LuAlBr6 (C2) by HSE06+BSE (remark: doubtful) => binding energy of the first direct exciton 0.925 eV, lowest optically allowed excitonic transition energy 4.035 eV, BSE refractive index at 589 nm 2.056
HfFeIrGa (F-43m) by DFT (LDA) => density of states N(E) averaged over approximately EF ± 0.2 eV 0.143 states/eV per atom, ⟨vF⟩ 2.624 10⁵ m/s
YLu3Zn2In2 (I4mm) by DFT-PBEsol => density of states N(E) averaged over approximately EF ± 0.4 eV 0.623 states/eV per atom, Voigt–Reuss–Hill shear modulus 37.51 GPa, VRH Young's modulus 95.65 GPa, Γ-point frequency of the computational cell's topmost phonon branch 174.5 cm-1, energy of mixing ΔE_mix (reference states: Y2ZnIn and Lu2ZnIn, both in space group P4/mmm) 0.851 meV atom⁻¹, VRH Poisson's ratio 0.275
Zr2AgAuZn2 (P-6m2), pressure: 2.5 GPa by rVV10 => density of states N(E) averaged over approximately EF ± 0.2 eV 0.557 states/eV per atom
MoVSe4 (P-6m2) by r²SCAN+rVV10 => net spin moment 0.2 μB per atom
PbCdSSe (P6_3mc), with the lattice vectors of HgCdSSe by DFT-PBEsol => frequency of the lowest Γ-point optical mode (negative values denote imaginary frequencies) -35.51 cm-1
HfZrPtSe6 (P3m1) by r²SCAN+D3(BJ) => unit-cell parameter a 3.744 Å, c 17.83 Å, density 7.202 g cm⁻³, nearest-neighbor distance averaged over all atoms 2.621 Å, distance from zirconium to the closest atom in its first coordination shell 2.681 Å, first-shell Zr bond distance (max.) 2.682 Å
AgRu7 (P4/mmm) by hybrid DFT (HSE06) => formation enthalpy 0.3 eV/atom
VIr3 (Pm-3m) by hybrid DFT (HSE06) => atomic volume 14 Å³ per atom; vs measured: volume = 13.85 Å³/atom (diffraction)
Cd4MgSeTe4 (R3m) by DFT-PBEsol => directional harmonic mean hole mass ⟨1/mh*⟩⁻¹ 0.190 m_0, Voigt–Reuss–Hill shear modulus 13.64 GPa, VRH Young's modulus 36.89 GPa, elastic tensor component C11 63.98 GPa, elastic tensor component C12 32.42 GPa
TaRu5 (Amm2) by r²SCAN+D3(BJ)-ATM+SOC => calculated band gap Eg 0.0 eV
PtNi2Si4 (R-3m) by DFT (r2SCAN) (remark: without LO-TO splitting) => highest phonon wavenumber at q = 0 (without LO–TO splitting) 386 cm-1
BaNiZn (P-6m2) by DFT-PBEsol => direction-averaged ρλ 19.70 10⁻¹⁶ Ω m², ρλ perpendicular to the c-axis 19.00 10⁻¹⁶ Ω m², product of resistivity and electron mean free path along the c direction 21.29 10⁻¹⁶ Ω m², VRH Poisson's ratio 0.337, longitudinal acoustic velocity (polycrystalline average) 3.420 km s⁻¹, polycrystalline shear wave velocity 1.696 km s⁻¹
Co5Al2 (R-3m) by DFT-PBEsol => polycrystalline shear wave velocity 2.983 km s⁻¹, θD^el 447.5 K
Au2Ag5 (C2/m) by EAM (force field) => Voigt–Reuss–Hill shear modulus 33.15 GPa, VRH Young's modulus 90.47 GPa, VRH Poisson's ratio 0.365, longitudinal acoustic velocity (polycrystalline average) 3.443 km s⁻¹, polycrystalline shear wave velocity 1.589 km s⁻¹, θD^el 207.8 K
HfTiS6 (Pm) by PET-OMat-S+D3(BJ) (machine-learned potential) => atomic volume 19 Å³ per atom
ScZr4Mg (Cmmm) by hybrid DFT (HSE06) => frequency of the lowest Γ-point optical mode (negative values denote imaginary frequencies) 104.5 cm-1
Na2NiZnO4 (P2/m), +1.2% uniaxial strain along [100] by HISS (remark: doubtful) => calculated lowest direct band-gap energy E_dir 1.990 eV
LuGaAl2O6 (R3m) by DFT (r2SCAN) => effective mass of electrons 0.40 m_0
La2C (P-3m1), with the lattice vectors of Y2C by DFT (r2SCAN) (remark: doubtful) => ρ(300 K) 53 uOhm cm
RbYRuH6 (F-43m) by N12 (remark: doubtful) => directional harmonic mean hole mass ⟨1/mh*⟩⁻¹ 5.734 m_0
monoclinic HfO2, +3% uniaxial strain parallel to [001] by mBJ => calculated lowest direct band-gap energy E_dir 5.878 eV; vs measured: unstrained HfO2 (monoclinic, P21/c): smallest direct gap = 5.61 eV (powder, 300 K, diffuse reflectance)
Nb2GaAl3 (R-3m) by hybrid DFT (HSE06) => atomic volume 16 Å³ per atom
TaPt3 (Pm-3m) by DFT (r2SCAN) => atomic volume 16 Å³ per atom; vs measured: TaPt3 (Pmmn): volume = 15.39 Å³/atom (diffraction)
TeI3 (Cm), with the lattice vectors of TeBr3 by optB88-vdW (remark: without LO-TO splitting) => highest phonon wavenumber at q = 0 (without LO–TO splitting) 195 cm-1
CdZn3Se4 (Amm2) by evGW@r²SCAN => calculated band gap Eg 2.6 eV; vs measured: CdZn3Se4 (alloy, F-43m): band gap = 2.46 eV (film, 15 K, photoluminescence)
Ge3Si11 (R3m) by DFT-PBEsol => directional harmonic mean hole mass ⟨1/mh*⟩⁻¹ 0.193 m_0, Voigt–Reuss–Hill shear modulus 59.72 GPa, VRH Young's modulus 146.2 GPa, elastic tensor component C11 175.9 GPa, elastic tensor component C12 49.67 GPa
CdZnSSe (Pmn2_1) by DFT (r2SCAN) => formation enthalpy -0.8 eV/atom
MgCd4O5 (I-4), -2.25% uniaxial strain parallel to [001] by PBEsol0+SOC => frequency of the lowest Γ-point optical mode (negative values denote imaginary frequencies) 86.41 cm-1
La2PdCuZn4 (Amm2) by DFT-PBEsol => density of states N(E) averaged over approximately EF ± 0.2 eV 0.465 states/eV per atom, Voigt–Reuss–Hill shear modulus 29.25 GPa, VRH Young's modulus 78.36 GPa, VRH Poisson's ratio 0.339, longitudinal acoustic velocity (polycrystalline average) 3.920 km s⁻¹, polycrystalline shear wave velocity 1.933 km s⁻¹
HfTi2N (Cmmm) by BEEF-vdW => density of states N(E) averaged over approximately EF ± 0.2 eV 0.449 states/eV per atom, ⟨vF⟩ 3.517 10⁵ m/s
Si4As7N (R3) by r²SCAN+rVV10 => atomic volume 17 Å³ per atom